Sc4NS3 (Cmmm), on the lattice of Sc4BS3 by r2SCAN+rVV10 -> density of states within about 0.2 eV of the Fermi energy 0.396 states/eV per atom
LuBiO3 (No. 161) by rVV10 -> atomic volume 15.5 Å^3/atom
Ta3NbSb4O4 (No. 1) by WC -> density of states within about 0.4 eV of the Fermi energy 0.413 states/eV per atom
L10 VRh by HSE06 -> theoretical Eg 0.00 eV
palmierite-type barium orthovanadate, -0.5% isotropic strain within the (0001) plane by BLYP -> theoretical Eg (direct) 3.718 eV [measured: unstrained Ba3V2O8 (rhombohedral, R-3m): optical gap 4.0 eV (fundamental absorption boundary, optical absorption)]
Sc3RhGa2 (No. 123) by LDA -> density of states within about 0.2 eV of the Fermi energy 0.496 states/eV per atom
Cu2InGaSe2S2 (No. 42), uniaxial strain ε = -0.75% along [010] by SevenNet-0 (machine-learned potential) -> atomic volume 22.0 Å^3/atom
Sc3C2 (No. 167) by HSE06 (remark: without LO-TO splitting) -> highest optical phonon frequency at Γ 544 1/cm
Ba2IrAgC (No. 123) by PBEsol -> softest optical mode frequency at q = 0 (negative if unstable) 19.20 1/cm
SrAl2SnO6 (No. 148) by PBEsol -> elastic stiffness constant C33 177.5 GPa, elastic stiffness constant C44 31.95 GPa, highest Γ-point phonon frequency of the simulation cell 630.3 1/cm, Poisson's ratio (Hill) 0.273, longitudinal acoustic velocity (polycrystalline average) 6.642 km s⁻¹, shear sound speed (polycrystalline) 3.713 km s⁻¹
In3Al2GaSb6 (No. 157), +1.5% isotropic strain within the (0001) plane by r²SCAN -> atomic volume 32.9 Å^3/atom
rock-salt HfC (Fm-3m) by PET-OMAD-S (machine-learned potential) -> Poisson's ratio (Hill) 0.215, longitudinal acoustic velocity (polycrystalline average) 5.841 km s⁻¹, shear sound speed (polycrystalline) 3.520 km s⁻¹, θD^el 502.7 K [measured: Poisson's ratio 0.166 (NaCl type, 298 K, sample density 11.94 g/cm3, not fully dense), Debye temperature 552 K (NaCl type, from elastic constants)]
Ti2NbIn (No. 225) by rMS-RPBEl -> atomic volume 18.0 Å^3/atom
HfSn2 (No. 139), constrained to the NbSn2 lattice by r²SCAN -> avg. NN distance rNN 3.001 Å, average distance from the Hf site to its 10 nearest neighbors 3.027 Å
Zr2P2O (No. 12), -1% isotropic strain within the (100) plane by PET-MAD-S 1.6 (machine-learned potential) -> strain energy 2.696 meV per atom, mean in-plane stress (negative in compression) -2.283 GPa
TlHBr (No. 71) by r²SCAN -> theoretical Eg (direct) 3.222 eV
HfSnS4 (No. 164), superlattice period 1 + 1 by r2SCAN+rVV10 -> theoretical Eg 1.37 eV
Hf8Pd (No. 139) by MACE-MPA-0 (machine-learned potential) -> modulus of rigidity (Hill average) 20.65 GPa, polycrystalline Young's modulus (Hill) 58.44 GPa, elastic stiffness constant C11 151.0 GPa, elastic stiffness constant C12 79.16 GPa, elastic stiffness constant C13 112.7 GPa, elastic stiffness constant C33 127.2 GPa
Ba2SrPbTe4 (P2/m) by vdW-DF3-opt1 -> harmonic average of the effective mass of holes over crystal directions 0.539 mₑ
Mg2SeTe (No. 123) by N12 -> bulk modulus B0 55 GPa
SiGe7 (No. 121) by r2SCAN+rVV10+SOC -> heat of formation 0.00 eV/atom
lithium orthoantimonate (No. 218) by TM -> atomic volume 10.8 Å^3/atom [measured: Li3SbO4 (P2/c): volume 9.49 Å³/atom (293 K, diffraction)]
Cs2LiSb (No. 216) by MACE-MPA-0+D3(BJ) (machine-learned potential) (remark: doubtful: the cell is unstable against strain in DFT) -> elastic stiffness constant C11 31.97 GPa, elastic stiffness constant C12 13.74 GPa, elastic stiffness constant C44 -26.19 GPa
YRu2Ga2B (No. 123) by PBEsol -> atomic volume 15.3 Å^3/atom
Na2SnGeBr6 (No. 146) by PET-MAD-S 1.6 (machine-learned potential) (remark: doubtful: the cell's symmetry or starting geometry may have kept it from a lower structure; without LO-TO splitting) -> highest optical phonon frequency at Γ 161 1/cm
MgCuO2 (No. 67), uniaxial strain ε = -1.5% along [010] by r²SCAN -> theoretical Eg 0.00 eV
PdCd (No. 62) by PBEsol (remark: without LO-TO splitting) -> highest optical phonon frequency at Γ 190 1/cm
In3Al2P4As (No. 160) by AM05 -> harmonic average of the effective mass of holes over crystal directions 0.213 mₑ
TaCuAl (Imma) by r²SCAN -> electron-phonon coupling strength λ 0.265, electron mean free path λ (300 K) 6.922 nm
Ca2CoO3 (No. 164), constrained to the Ca2MnO3 lattice by HSE06 -> largest on-site spin moment 2.735 μB
MgLa4Zn (P4/mmm) by AM05 -> density of states within about 0.2 eV of the Fermi energy 1.295 states/eV per atom
AuPbAs (P3m1) by SevenNet-l3i5 (machine-learned potential) -> modulus of rigidity (Hill average) 6.44 GPa, polycrystalline Young's modulus (Hill) 18.57 GPa, elastic stiffness constant C11 78.46 GPa, elastic stiffness constant C12 49.92 GPa, elastic stiffness constant C13 44.77 GPa, elastic stiffness constant C33 53.74 GPa